Calculated properties

r2SCAN run on BaZn₂O₃ (Cmc2₁) finished: mass per unit volume = 5.87 g/cm3, decomposition energy ΔEd (compound minus competing phases) = 8 meV/atom, cohesive energy per atom = 4.30 eV atom⁻¹
Boltzmann equation in r2SCAN+U, with Ni's mass set to 26 run on NiTi₂O₂(PO₄)₂ (P2₁/c), temperature: 300, grain: 20, mass of: Ni, mass: 26.0 (remark: without scattering by spins) finished: average lattice thermal conductivity at 300 K (BTE, r2SCAN+U) with the atomic mass of one element changed = 6.33 W/mK, phonon thermal conductivity κph in the best heat-conducting direction at 300 K with the mass of one atomic species altered (Boltzmann transport, r2SCAN with a Hubbard U correction) = 7.10 W/mK, lattice thermal conductivity along the least conductive direction at 300 K (BTE, r2SCAN+U, atomic mass of one element modified) = 5.81 W/mK, lattice thermal conductivity anisotropy ratio κ_max/κ_min at 300 K (BTE, r2SCAN+U, one element's mass changed) = 1.22, average isotopically pure lattice thermal conductivity at 300 K (BTE, r2SCAN+U, atomic mass of one element modified) = 6.35 W/mK, a-axis lattice thermal conductivity at 300 K (BTE, r2SCAN+U, atomic mass of one element modified) = 6.46 W/mK
r2SCAN run on (001)-oriented Li₆In₃Sn surface (P2₁/m) finished: specific surface energy = 0.5 J m⁻²
r2SCAN run on Y2Hf2O5S2 (I4/mmm) finished: mass per unit volume = 6.23 g/cm3, decomposition energy ΔEd (compound minus competing phases) = 26 meV/atom, cohesive energy per atom = 7.13 eV atom⁻¹
PBEsol run on SrNiIn₄ (Cmcm) finished: enthalpy of formation = -0.4 eV atom⁻¹
r2SCAN+rVV10 run on (100)-oriented CaBiO₃ surface (P2₁/c) finished: specific surface energy = 1.0 J m⁻²
r2SCAN run on Ti₂Tc₃ (I4/mmm) finished: mass per unit volume = 8.78 g/cm3, decomposition energy ΔEd (compound minus competing phases) = -23 meV/atom, cohesive energy per atom = 6.13 eV atom⁻¹, density of states at the Fermi level = 0.41 per eV per atom
r2SCAN run on Cu₃InO₆ (Cmmm) finished: elastic shear modulus = 76 GPa, elastic modulus = 201 GPa
HSE06 run on BaGa2As2O7 (R32) finished: minimum direct CB1–CB2 splitting near the CBM (HSE06, up to 5 eV) = 0.68 eV
time-dependent r2SCAN run on MgV4S8 (F-43m) finished: main EELS peak energy (TDDFT) = 21.8 eV
r2SCAN run on BaSn₃O₄ (P6̄2c) finished: mass per unit volume = 5.93 g/cm3, decomposition energy ΔEd (compound minus competing phases) = 33 meV/atom, cohesive energy per atom = 4.75 eV atom⁻¹
r2SCAN run on CaY₂O₂ (I4/mmm) finished: 300 K resistivity of 8-nm-wide square nanowires from r2SCAN, corrected for spin-orbit interaction where applicable = 27.1 micro-ohm cm, electron transport relaxation time τtr at 300 K (Drude model, r2SCAN, incl. any SOC correction) = 29.1 fs, r2SCAN Ziman electron-phonon resistivity at 77 K, SOC-corrected where applicable = 2.73 micro-ohm cm, r²SCAN intraband plasma frequency with spin-orbit coupling correction, if any = 3.12 eV, phonon-limited (1/ρ)(dρ/dT) at T = 300 K = 0.381 % per K, resistivity anisotropy ρ_max/ρ_min (r2SCAN, with any spin-orbit correction) = 23.68
r2SCAN, Reuss's bound at 300 K run on Ti8SnSi7 (P-1) finished: r2SCAN Reuss-averaged bulk modulus at 300 K = 138.5 GPa
r2SCAN run on TbSF (P4/nmm) finished: elastic shear modulus = 63 GPa, elastic modulus = 160 GPa
r2SCAN+rVV10 run on Tl₂Hg₃S₄ (C2/c) finished: atomic volume = 26 Å3/atom; vs experiment: volume 25.07 Å³/atom (293 K, diffraction)
HSE06 with independent particles run on ZrSe₂ (zirconium diselenide) (P3̄m1), wavelength: 1550 finished: α at 1550 nm based on the HSE06 electronic structure = 0 per μm, electronic contribution to the relative permittivity from HSE06 bands at the independent-particle level = 10.87
r2SCAN with the coupling to phonons run on CaSmGa₂Al₂ (Imm2) finished: linear specific heat coefficient at the r2SCAN level = 11.73 mJ/(mol K²)
r2SCAN, from the optical spectrum run on UFeSi (Pnma) finished: Drude plasma energy ħω_p = 2.52 eV
a photodiode's simulation (drift-diffusion, with HSE06's gap and AMSET on r2SCAN's bands) run on orthorhombic LaScO3 (Pnma) finished: photodiode 3 dB bandwidth = 1.43 GHz, bandwidth-efficiency product = 1.43 GHz, photocurrent density at saturation = 358.2 A/cm², QE at 193 nm = 100 %
r2SCAN, from the Fermi surface run on Mg₂Pd₃In (R3̄m) finished: average unscreened plasma frequency = 4.81 eV
TASK run on tetragonal zinc orthotitanate finished: computed Eg,dir^TASK − Eg,fund^TASK = 0.00 eV
G0W0@r2SCAN run on La₅P₄Te (Immm) finished: G0W0 quasiparticle lifetime of electrons 2 eV above the Fermi level = 13.5 fs, electron IMFP at 2 eV (G0W0) = 1.1 nm, electron IMFP at 5 eV (G0W0) = 0.7 nm, hot-hole lifetime at 2 eV (G0W0) = 13.3 fs, hole IMFP at 2 eV (G0W0) = 2.65 nm
r2SCAN run on HfFeSi (Pnma) finished: largest site-resolved magnetic moment = 2.25 μB, saturation magnetic polarisation Js = 0.52 T, modulus of the electron spin polarization P(EF) = 70 %
r2SCAN+rVV10 run on (101)-oriented Ag₂MgSiS₄ surface (I4̄2m) finished: specific surface energy = 0.6 J m⁻²